Simulation summary

When RaPdCl₆ in #166 is calculated with PET-MAD-S 1.6 (machine-learned potential) (remark: without LO-TO splitting), the top optical phonon is 302 cm-1.
We ran SevenNet-0 (machine-learned potential) on La₂CrMoO₈ in #5 (+1% [001] uniaxial strain) (remark: without LO-TO splitting) and found that its top optical phonon is 793 cm-1.
We ran rigid-ion Morse (force field) on rutile SnO2 in P42/mnm (+3.6% shear strain between [001] and [110]) (remark: without LO-TO splitting) and found that its top optical phonon is 859 cm-1. When unstrained SnO2 (rutile, P42/mnm) is measured, the highest zone-centre phonon is 782 cm⁻¹ (single crystal, B2g).
We ran rVV10 on Ge₆SSeTe₄ in #156 (-1% (0001) biaxial strain) (remark: without LO-TO splitting) and found that its top optical phonon is 221 cm-1.
When BaAl₂Se₄ in #40 is calculated with r2SCAN (remark: without LO-TO splitting), the top optical phonon is 394 cm-1.
We ran PET-MAD-S 1.6 (machine-learned potential) on AuSnSb in #156 (external pressure of 6 GPa) (remark: without LO-TO splitting) and found that its top optical phonon is 139 cm-1.
We ran r2SCAN on Lu₂NBi in #129 (remark: without LO-TO splitting) and found that its top optical phonon is 526 cm-1.
When tetragonal germanium dioxide (+2% [110] uniaxial strain) is calculated with PBEsol (remark: without LO-TO splitting), the top optical phonon is 800 cm-1. When unstrained GeO2 (rutile-type, P42/mnm) is measured, the highest zone-centre phonon is 873 cm⁻¹ (300 K, micro-Raman spectroscopy).